In the lab, unstrained Ca2SiO4 (Pnma) shows a volume of 14.02 Å³/atom (diffraction). According to rigid-ion Morse (force field), calcio-olivine (Ca<sub>2</sub>SiO<sub>4</sub>) (under biaxial strain of +1% in the (100) plane) has a volume of 14.0 Å³/atom.